Calculated properties

[PBEsol] SrPbTi2O6 (space group No. 121): enthalpy of formation = -2.84 eV atom⁻¹
[HSE06@PBE] CdZnS2 (space group No. 156): calculated bandgap energy = 2.42 eV
[PBE] Zr3GeO8 (space group No. 121): volume = 11.2 Å³ per atom [lab value: volume 10.91 Å³/atom (diffraction)]
[LAK] Mg3CuO4 (space group No. 221): D(E) averaged from about 0.4 eV below to about 0.4 eV above EF = 0.172 states/eV per atom